Calculated properties

1. GeO₄Sn (I-4m2, #119): SG4 theoretical direct band gap 1.883 eV
2. LiZnPO4 (I-4): M06 theoretical direct band gap 7.615 eV
3. InSbSeTe2 (C2/m): HSE06+D3(BJ) (remark: doubtful: the gap is so narrow that the bands may be crossed or inverted) theoretical direct band gap 0.199 eV
4. MgZnO2 (P-4m2), at 15 GPa: r2SCAN meta-GGA theoretical direct band gap 2.870 eV; vs expt.: MgZnO2 (alloy, P63mc): band gap 4.5 eV (film)
5. Be₂MgS₄Zn (P-42m, #111): SOGGA theoretical direct band gap 2.971 eV
6. AsMg₂Na₂P (P4mm, #99): LAK (remark: doubtful: the cell isn't fully relaxed) theoretical direct band gap 2.333 eV
7. As₄Ga₂In₃P (R3m, #160): CAM-B3LYP theoretical direct band gap 2.638 eV
8. Mg₂Te₅Zn₃ (I-4m2, #119), +0.75% [110] uniaxial strain: HSE12s theoretical direct band gap 2.513 eV
9. TeS2 (R-3m), -3% biaxial strain in the (0001) plane, other dimensions held: vdW-DF3-opt2 theoretical direct band gap 0.453 eV
10. Ba₂GeO₆Ti (Fm-3m, #225): M06-2X theoretical direct band gap 7.827 eV
11. Al₂AsP (P-4m2, #115), +2.4% [001] uniaxial strain: optPBE-vdW theoretical direct band gap 1.677 eV
12. CMgN₂ (P6₃/mmc, #194), +6.75% [1-100]/[0001] shear strain: OFR2 theoretical direct band gap 4.083 eV
13. GeO₄Zr (Cmmm, #65), +1.6% isotropic strain within the (010) plane: LMBJ theoretical direct band gap 2.915 eV
14. In6P5As (C222): r2SCAN meta-GGA theoretical direct band gap 0.859 eV
15. Ba₃CaTe₄ (Cmmm, #65), +2% isotropic strain within the (001) plane: HSE06 hybrid DFT theoretical direct band gap 2.280 eV
16. In₆O₁₂Sr₄Te (I-43m, #217): DFT (PBEsol) theoretical direct band gap 1.097 eV
17. O₄Pb₃ (Pbam, #55), [010] axis strained by +4.5%, remaining dimensions unchanged: DFT-LDA theoretical direct band gap 1.446 eV
18. COSe (R3m): DSH theoretical direct band gap 7.589 eV
19. O₂S (Aea2, #41): HISS+SOC theoretical direct band gap 5.676 eV
20. Pb₅Se₃Te₂ (Immm, #71): WC theoretical direct band gap 0.325 eV
21. HfO₄Ti (I4₁md, #109), +3.6% [001] uniaxial strain: HSE06 hybrid DFT theoretical direct band gap 4.086 eV, strain energy per atom 17.60 meV per atom, uniaxial normal stress (compression negative) 13.35 GPa
22. GeP₂Zn (P-4m2, #115), +1% isotropic strain within the (001) plane: MN12-SX theoretical direct band gap 0.708 eV; vs expt.: unstrained GeP2Zn (chalcopyrite, I-42d): smallest direct gap 2.37 eV (300 K, A transition, pseudodirect material)
23. alpha-BeO, [0001] axis strained by -2.25%, remaining dimensions unchanged: HSE06 hybrid DFT theoretical direct band gap 9.700 eV; vs expt.: unstrained BeO (wurtzite, P63mc): band gap 10.6 eV
24. CsNaTe (F-43m, #216): HSE12s theoretical direct band gap 2.580 eV
25. Al₆BGaN₈ (F-43m, #216), under 3 GPa pressure: revTPSS theoretical direct band gap 3.148 eV
26. CaO₆Ta₂ (P4/mmm, #123): HSE06 hybrid DFT theoretical direct band gap 4.224 eV
27. 2H-SiC (P63mc): HSE06 hybrid DFT theoretical direct band gap 5.159 eV; vs expt.: SiC (cubic, F-43m): smallest direct gap 6.0 eV (300 K)
28. Sb₂Te₅ (Fdd2, #43): optPBE-vdW (remark: doubtful: it relaxed to a cell whose proportions differ from the given one's by over 8%) theoretical direct band gap 0.649 eV
29. LaBiO2Se (I4mm), on the lattice of LaBiO2Te: DFT (PBEsol) theoretical direct band gap 1.105 eV
30. Se₂SnZn (P6₃mc, #186): HSE06 hybrid DFT theoretical direct band gap 1.595 eV
31. O₉Pb₃Sc₄ (R-3, #148): evGW@r²SCAN theoretical direct band gap 3.320 eV
32. SSe₃SnZn₃ (P3m1, #156): DSH theoretical direct band gap 1.893 eV